Simulation summary

Crystal, Space group, System, Theory, Remark, Result, measured
CsSrP, No. 129, -, MACE-MPA-0 (machine-learned potential), -, elastic stiffness coefficient c44 6.65 GPa; Poisson's ratio (Hill) 0.295; polycrystalline longitudinal sound velocity 3.077 km s⁻¹; vt (polycrystal) 1.658 km s⁻¹; θD from the mean sound velocity 163.7 K, -
NiCu10Al3, No. 156, at 12 gigapascals, vdW-DF3-opt1, doubtful, electronic density of states near the Fermi level (within about 0.4 eV) 0.383 states/eV per atom, -
In2Al4N3As3, No. 8, -, PBEsol, -, electronic density of states near the Fermi level (within about 0.4 eV) 0.144 states/eV per atom, -
SbP, C2/m, at 2 GPa, PBEsol, -, atomic volume 24.6 Å³ per atom, -
post-perovskite Al2O3, -, at 1.5 gigapascals, r2SCAN, -, hole conductivity effective mass (directional harmonic mean) 1.048 m0, -
CoPt2Cu3, No. 47, "biaxial ε∥ = +1%, (001) plane", PBEsol, -, net spin moment 0.40 μB/atom, -
Ag2YGaGeO6, No. 5, lattice parameters set to Ag2InGaGeO6 values, r2SCAN, -, theoretical min. direct gap 1.928 eV, -
Zn7CuO8, No. 123, -, HSE06, -, net spin moment 0.06 μB/atom, -
Ga4AlBP6, No. 156, -, SCAN, -, atomic volume 19.1 Å³ per atom, -
CoPd2IrGe8, No. 5, at 6 gigapascals, LDA, -, atomic volume 15.3 Å³ per atom, -
InGaS2Se, No. 36, -, B1WC, -, theoretical min. direct gap 2.484 eV; optical transition energy (median) 6.286 eV, -
Ag2HgGeSe4, No. 31, "ε_biax = +2% in the (001) plane, all other strains zero", PBEsol, -, theoretical electronic band gap 0.00 eV, -
Ag2FeCuP2O8, No. 81, uniaxial strain ε = -1.5% along [001], r2SCAN, -, lattice parameter a 5.551 Å; c-axis length 5.996 Å; mass density 4.719 g/cm³; ⟨dNN⟩ 1.726 Å; minimum first-shell distance around Fe 1.969 Å; d_max from Fe to its first coordination shell 1.969 Å, -
MnGa4, No. 229, -, v2-sregTM, not the ground state, net spin moment 0.16 μB/atom, -
Mo4V5CrCo2, C2/m, -, LDA, -, electronic density of states near the Fermi level (within about 0.4 eV) 1.359 states/eV per atom, -
CsGeO6Cl, No. 149, uniaxial strain ε = -0.8% along [11-20], MACE-MPA-0 (machine-learned potential), -, elastic strain energy -2.249 meV atom⁻¹; uniaxial stress σ (positive in tension) 1.033 GPa, -
MgAuP, P63/mmc, -, r2SCAN, -, electronic density of states near the Fermi level (within about 0.2 eV) 0.144 states/eV per atom, -
TiFeNiZn, F-43m, on the lattice of TiFeNiAl, r2SCAN, doubtful, net spin moment 0.20 μB/atom, -
Ca3Ga4Si2, No. 12, -, r2SCAN, -, atomic volume 21.9 Å³ per atom, -
Sn2As2Te5, No. 156, "P3m1-ordered, unlike-pair fraction 36%", LDA, -, theoretical electronic band gap 0.00 eV, -
Mg2GeO4, I-42d, +3% biaxial strain in the (001) plane, PBEsol, -, atomic volume 12.5 Å³ per atom, unstrained Mg2GeO4 (Fd-3m): volume 10.01 Å³/atom (diffraction)
UCu2Si2, No. 129, "biaxial ε∥ = +3%, (100) plane", optB88-vdW, -, electronic density of states near the Fermi level (within about 0.2 eV) 1.339 states/eV per atom; spin polarization near the Fermi level 76.59 %; largest local spin magnetic moment μ_spin 2.092 μ_B, "unstrained UCu2Si2 (I4/mmm): ordered moment 2 μB (for U, neutron powder diffraction)"
Ru2NiAl3, No. 123, lattice parameters set to Fe2NiAl3 values, r2SCAN, -, ⟨dNN⟩ 2.457 Å; Ru-site bond length averaged over the 8 nearest neighbours 2.483 Å, -
CsK2InBr4, I4/mmm, -, HSE06, -, theoretical min. direct gap 3.466 eV; hole conductivity effective mass (directional harmonic mean) 0.503 m0, -
Cu3Au-type Pt3Sn, -, -, HISS, -, theoretical electronic band gap 0.00 eV, -
LaWO4, No. 65, -, MACE-MPA-0 (machine-learned potential), -, bulk modulus B 147 GPa, -
Sc9Al3SO2, No. 164, -, HSE06, -, electronic density of states near the Fermi level (within about 0.4 eV) 0.544 states/eV per atom; polycrystalline shear modulus in the Voigt-Reuss-Hill approximation 62.98 GPa; isotropic Young's modulus in the Voigt–Reuss–Hill (VRH) scheme 156.1 GPa; elastic stiffness coefficient c11 180.6 GPa; elastic stiffness coefficient c12 57.66 GPa; elastic stiffness coefficient c13 60.92 GPa, -
CoNiCl6, P-31m, +3% uniaxial strain along [0001], rev-vdW-DF2, "doubtful: the average over energy may be far from the value at the Fermi level itself, and can even change the other way", electronic density of states near the Fermi level (within about 0.2 eV) 0.501 states/eV per atom, -
ZnSnAs2, No. 38, -, PBEsol, -, total-energy difference E − E(ordered I-42d) 40.24 meV atom⁻¹, -
BaSb3, P21/c, -, HSE06, -, strong-absorption edge at α = 10 × 10⁴ cm⁻¹ 1.321 eV; spectral reflectance at 589 nm 45.41 %; RI at 589 nm 4.132; k (589 nm) 1.986; RI at 193 nm 0.919; k (193 nm) 1.969, -
Cd5Hg2Te7, No. 160, -, Stillinger-Weber (force field), -, polycrystalline shear modulus in the Voigt-Reuss-Hill approximation 18.24 GPa; isotropic Young's modulus in the Voigt–Reuss–Hill (VRH) scheme 47.88 GPa; elastic stiffness coefficient c11 69.07 GPa; elastic stiffness coefficient c12 30.51 GPa; elastic stiffness coefficient c13 28.05 GPa; elastic stiffness coefficient c33 71.40 GPa, -
SrCu2O2, No. 141, -, HSE06, -, theoretical min. direct gap 3.265 eV, band gap 3.3 eV